Formula, Space group, Method, Mean atomic volume [Å^3/atom], experiment
SrCaNb2O6, Pmn21, r2SCAN meta-GGA, 13, -
AuCaLiSn, F-43m, r2SCAN meta-GGA, 20, -
CSnTh3, Cmcm, r2SCAN meta-GGA, 26, -
Cs2PbCl6, Fm-3m, r2SCAN+rVV10, 31, volume = 31.57 Å³/atom (diffraction)
Br5ClCsRb, R3m, r2SCAN+rVV10, 34, -
O5UV, Pbcm, r2SCAN+rVV10, 13, volume = 13.01 Å³/atom (diffraction)
BeLi6Si2, P3m1, r2SCAN meta-GGA, 13, -
BeZr, Cmcm, r2SCAN meta-GGA, 16, -
Li2PdSi3, P63/mmc, r2SCAN meta-GGA, 14, -
BaCdLi7, Amm2, r2SCAN meta-GGA, 25, -
NaHf2S4, P2/m, r2SCAN+rVV10, 22, -
As2Cd2SbSr2, C2/m, r2SCAN+rVV10, 28, -
cubic PbTiO3, Pm-3m, r2SCAN+rVV10, 12, "PbTiO3 (P4mm): volume = 12.66 Å³/atom (90 K, diffraction)"
Ge2SbSe6Tl, P1, r2SCAN+rVV10, 29, -
BaH2Mg4Si2, P42/mnm, r2SCAN meta-GGA, 19, -
KMnAs, P4/nmm, r2SCAN+rVV10, 24, -
Cu4ThY, Imm2, r2SCAN meta-GGA, 18, -
Rb2ZrO3, Cmcm, r2SCAN meta-GGA, 20, -
BiKP2Se6, Pc, r2SCAN+rVV10, 27, BiKP2Se6 (P21): volume = 27.13 Å³/atom (diffraction)
YCd4O(BO3)3, Cm, r2SCAN meta-GGA, 12, "volume = 11.94 Å³/atom (293 K, diffraction)"
BrF4KSn2, P4/mmm, r2SCAN meta-GGA, 19, -
K2NiF4 (potassium tetrafluoronickelate), I4/mmm, r2SCAN+U, 15, volume = 14.99 Å³/atom (diffraction)
OPSmTc, P4/nmm, r2SCAN meta-GGA, 17, -
BaTh2Se6, Immm, r2SCAN+rVV10, 29, -